Calculated properties

1. magnesium monosulfide (MgS) (space group I4cm, #108): r2SCAN meta-GGA V/N 25.4 Å³/atom [experiment: MgS (Fm-3m): volume 17.61 Å³/atom (diffraction)]
2. SrCaVWO6 (space group P-1), (01-1) surface: r2SCAN meta-GGA (remark: may be polar) surface energy σ 1.37 J m-2
3. Mn2Bi2O3Se2 (space group I4/mmm, #139): r2SCAN meta-GGA max. AM spin splitting 1.41 eV, avg. altermagnetic splitting ΔE_avg 0.607 eV, E(lowest non-altermagnetic order) − E(lowest altermagnetic order) 1.9 meV per magnetic atom
4. sodium antimony hexafluoride (NaSbF6) (space group R-3, #148): r2SCAN+rVV10 bulk modulus 18 GPa
5. Na4NbB3N6 (space group Im-3m): r2SCAN meta-GGA net magnetization 0.00 Bohr magnetons per atom
6. GaC (space group C2, #5): r2SCAN+rVV10 V/N 14.0 Å³/atom
7. InHf3N5 (space group C2/m): r2SCAN meta-GGA theoretical direct gap E_g^dir 1.37 eV
8. WIn2N4 (space group Fd-3m, #227): r2SCAN meta-GGA formation energy from the elements -0.17 eV/atom